Computed values

[GGA-PBEsol] orthorhombic PtSi, (010) face, film thickness 3.6 Å (remark: doubtful): density of states at the Fermi level = 0.650 states/eV per atom
[GGA-PBEsol] Zr2CN in P4/mmm, (110) surface, 9.2 Å film: density of states at the Fermi level = 0.204 states/eV per atom
[PBE+D3(BJ)] PtSe₄Sn in No. 12: density of states at the Fermi level = 0.119 states/eV per atom
[GGA-PBE] anti-CdI2-type Ag₂O: density of states at the Fermi level = 0.691 states/eV per atom, mean Fermi velocity = 3.515 10⁵ m/s
[GGA-PBE] Ir2Al9 in P21/c, (001) surface, 4.4 Å film: density of states at the Fermi level = 0.509 states/eV per atom
[GGA-PBE] WGeSi in I4mm, (110) surface, 13.9 Å film: density of states at the Fermi level = 0.619 states/eV per atom
[AM05] Ni₂O₃ in No. 167: density of states at the Fermi level = 0.807 states/eV per atom, largest spin moment on one atom = 0.000 μB
[rSCAN] BaSi in No. 63, (001) face, film thickness 4.1 Å: density of states at the Fermi level = 1.001 states/eV per atom
[GGA-PBEsol] TaSi2, (001) film, about 8 Å thick, with Al for the outermost Si: density of states at the Fermi level = 0.272 states/eV per atom
[LDA] CoPdSi2 in P21, (001) surface, 4.6 Å film: density of states at the Fermi level = 0.342 states/eV per atom
[LDA] MnP-type NiSi in Pnma, (100) surface, 7.6 Å film: density of states at the Fermi level = 0.571 states/eV per atom
[r²SCAN] Cr₂NiTe₄ in No. 12, (001) face, film thickness 11.9 Å: density of states at the Fermi level = 0.535 states/eV per atom, spin polarisation near the Fermi level = 7.88 %, largest spin moment on one atom = 3.381 μB
[GGA-PBE] CuW in No. 67, (110) face, film thickness 10.2 Å (remark: doubtful): density of states at the Fermi level = 0.611 states/eV per atom
[GGA-PBE] beta-Co: density of states at the Fermi level = 1.163 states/eV per atom, mean Fermi velocity = 3.809 10⁵ m/s, spin polarisation near the Fermi level = -74.72 %, largest spin moment on one atom = 1.674 μB [measured: Co (cubic close-packed (fcc), nanocrystalline, Fm-3m): ordered moment 1.8 μB (film, 21.6 nm, for Co, 300 K, SQUID magnetometry)]
[GGA-PBEsol] FeTi2S2Se2 in C2/m, (001) surface, 10.5 Å film (remark: doubtful): density of states at the Fermi level = 0.508 states/eV per atom
[revPBE] Nb₂Zr in No. 69, (010) face, film thickness 4.9 Å (remark: doubtful): density of states at the Fermi level = 1.743 states/eV per atom